Simulation summary

FLi<sub>2</sub>Te<sub>2</sub>Y (Cmmm) by MS2 -> harmonic mean of the directional hole effective masses 0.472 m0
ZrGeO<sub>4</sub> (zirconium germanate) (Cmmm) by GGA-PBEsol -> polycrystalline transverse sound velocity 4.347 km s⁻¹, θ<sub>D</sub>^el 646.5 K
Ir<sub>3</sub>O<sub>8</sub>Ta (Cmmm), uniaxially strained by -1.5% along [001] by GGA-PBE (remark: doubtful: the average over energy may be far from the value at the Fermi level itself, and can even change the other way) -> DOS near E<sub>F</sub> (about ±0.4 eV) 0.348 states/eV per atom
ordered GaAs<sub>0.25</sub>P<sub>0.75</sub> (P-43m) by PBE+D4 -> average electron effective mass 0.16 m0
AlInO<sub>3</sub> (P6<sub>3</sub>/mmc), (0001) in-plane biaxial strain of +2% by r²SCAN -> harmonic mean of the directional hole effective masses 1.411 m0, strain energy per atom 8.782 meV/atom, average in-plane stress (σ<sub>xx</sub> + σ<sub>yy</sub>)/2 (tensile > 0) 6.252 GPa
ordered Zr<sub>0.5</sub>Ti<sub>0.5</sub>N (P4/mmm), (001) in-plane biaxial strain of -2.4% by MACE-MPA-0 (machine-learned potential) -> volume 11 Å3/atom
smithsonite (zinc carbonate) (R-3c) by GLLB-SC -> average electron effective mass 0.72 m0
MnCd (Pm-3m) by RPBE (remark: not the ground state; without LO-TO splitting) -> highest optical phonon frequency at Γ 160 cm-1
cyclododecasulfur (sulfur) by LDA -> volume 23 Å3/atom [observed: volume 26.05 Å³/atom (diffraction)]
TaV<sub>2</sub> Laves phase (Fd-3m), (001) in-plane biaxial strain of -4.5% by vdW-DF2 -> DOS near E<sub>F</sub> (about ±0.2 eV) 1.036 states/eV per atom
WMoO6 (Pmc21) by rVV10 -> ΔE<sub>f</sub> -2.2 eV per atom
As<sub>2</sub>AuCoSi<sub>2</sub> (R3m) by AM05 (remark: doubtful: it includes the strain energy of another functional's geometry) -> ΔE<sub>f</sub> 0.0 eV per atom